At the r2SCAN meta-GGA level, Ba3 F2 O5 Y2 (I4/mmm, no. 139) shows a ΔH$_{f}$ of -3.6 eV atom⁻¹.
According to r2SCAN meta-GGA, Gd2W4O15 (P21/c) has a ΔH$_{f}$ of -2.7 eV atom⁻¹.
At the r2SCAN+U level, WMoO6 (P21) shows a G of 45 GPa and a tensile modulus of 101 GPa.
At the HSE06 hybrid DFT level, zinc orthosilicate-III (Pnma, no. 62) shows a ΔH$_{f}$ of -2.2 eV atom⁻¹. Measurements on Zn2SiO4 (willemite, R-3) find a formation enthalpy of -1636.5 kJ/mol, or -2.4231 eV/atom (298 K).
At the r2SCAN meta-GGA level, Ga2 Ru5 Zr2 (Cmcm, no. 63) shows a theoretical density of 10.05 g/cc, a decomposition energy (negative if stable) of 64 meV atom⁻¹, an E$_{coh}$ of 5.87 eV atom⁻¹ and an electronic DOS g(E$_{F}$) of 0.57 per eV per atom.
At the G0W0 with spin-orbit coupling level, Bi3SbS6 (Pm) shows a calculated electronic band gap of 1.2 eV.
According to r2SCAN+U+rVV10, Li4 Ni9 O11 (R-3m, no. 166) (remark: the magnetic order is undecided) has a net magnetization of 0.1 μB per atom.
According to r2SCAN meta-GGA, Pt5Cd2AlSi7 (C2/c) has a net magnetization of 0.0 μB per atom.
At the r2SCAN+rVV10 level, K6 Se10 Y1 Zr4 (R3m, no. 160) shows an E$_{exfol}$ of 36.8 meV/Å^2 and an E$_{exf}$ (no vdW term) of 31.3 meV/Å^2.
At the r2SCAN+rVV10 level, BaPaHfSiN3 (Cmcm) shows a theoretical density of 8.48 g/cc, a decomposition energy (negative if stable) of 107 meV atom⁻¹, an E$_{coh}$ of 6.49 eV atom⁻¹ and an electronic DOS g(E$_{F}$) of 0.07 per eV per atom.
According to r2SCAN meta-GGA, a Ca2 O7 Pt2(110) slab (Fd-3m, no. 227) has a surface energy per unit area of 1.5 J/m^2.
At the G₀W₀@r2SCAN, before the exciton level, Cd1 Ga1 Li1 Mg1 O4 (P2/m, no. 10) shows a calculated E$_{g}$ (G0W0, no excitonic correction) of 4.50 eV.
According to r2SCAN meta-GGA, Sr5Ge3 (I4/mcm) has a net magnetization of 0.0 μB per atom.
At the r2SCAN+rVV10 level, Hg3 Se1 Te2 (P4$_{2}$/mmc, no. 131) shows a theoretical density of 6.31 g/cc, a decomposition energy (negative if stable) of 156 meV atom⁻¹, an E$_{coh}$ of 1.69 eV atom⁻¹ and an electronic DOS g(E$_{F}$) of 0.01 per eV per atom.
According to r2SCAN meta-GGA, the (311) surface of TiIrSi (F-43m) has a surface energy per unit area of 1.8 J/m^2.
According to r2SCAN+rVV10, the (101) surface of GdBi7MnGe7Te20 (Cm) has a surface energy per unit area of 0.4 J/m^2.
At the r2SCAN+rVV10 level, F48 Hg1 W7 (Pm, no. 6) shows a calculated electronic band gap of 2.1 eV.
At the HSE06 hybrid DFT level, titania (P6$_{2}$22, no. 180) shows an average volume per atom of 20 Å^3/atom. In experiments on TiO2 (P42/mnm), the volume is 10.41 Å³/atom (diffraction).
According to r2SCANh, Co5 Ni10 O16 (R-3m, no. 166) has a ΔH$_{f}$ of -1.4 eV atom⁻¹.
According to r2SCAN meta-GGA, Li2Ca2SiTe (Pmc21) has a net magnetization of 0.0 μB per atom.
According to r2SCAN meta-GGA, beta-CsBiS2 (P21/c) has a ΔH$_{f}$ of -0.9 eV atom⁻¹.
According to r2SCAN meta-GGA, Ag1 Al1 O5 Y2 (P-6m2, no. 187) has a theoretical density of 5.24 g/cc, a decomposition energy (negative if stable) of 64 meV atom⁻¹ and an E$_{coh}$ of 6.27 eV atom⁻¹.
At the r2SCAN meta-GGA level, seifertite (silicon dioxide) (Pbcn, no. 60) shows a net magnetization of 0.0 μB per atom.
At the r2SCAN0 level, Ca7 Cr1 O16 Sr8 (Cm, no. 8) shows an average volume per atom of 15 Å^3/atom.
At the r2SCAN+rVV10 level, Ag2 Ge1 S2 Te1 (Imm2, no. 44) shows a net magnetization of 0.0 μB per atom.
According to r2SCAN meta-GGA, a Dy2 Ge1 Mg1 O6(010) slab (P2$_{1}$/c, no. 14) (against: GaAs) (remark: 4f levels left out) has a VBM depth below vacuum (semi-local functional) of 7.08 eV and an electron affinity at the semilocal level of 1.37 eV.
At the r2SCAN meta-GGA level, SrAg3Ru4O12 (C2/m) shows a G of 28 GPa and a tensile modulus of 77 GPa.
At the HSE06 hybrid DFT level, Cu2 Sc1 Se2 Te2 Y1 (R3m, no. 160) shows a calculated smallest direct band-gap energy E$_{g}$,dir of 1.84 eV, a calculated band-gap energy (incl. SOC) of 0.97 eV, a theoretical density of 5.51 g/cc and a decomposition energy (negative if stable) of 28 meV atom⁻¹.
At the r2SCAN meta-GGA level, Al5 Mg1 Nb2 Sc1 Zr1 (R-3m, no. 166) shows a compression modulus of 113 GPa.
According to r2SCAN meta-GGA, N3 Zn1 Zr2 (R3m, no. 160) has a theoretical density of 6.55 g/cc, a decomposition energy (negative if stable) of 74 meV atom⁻¹, an E$_{coh}$ of 5.89 eV atom⁻¹ and an electronic DOS g(E$_{F}$) of 0.21 per eV per atom.
At the r2SCAN meta-GGA level, La2Au (Pnma) shows a net magnetization of 0.0 μB per atom.
At the r2SCAN meta-GGA level, As1 Ba1 Li1 (P6$_{3}$/mmc, no. 194) shows a ΔH$_{f}$ of -1.2 eV atom⁻¹.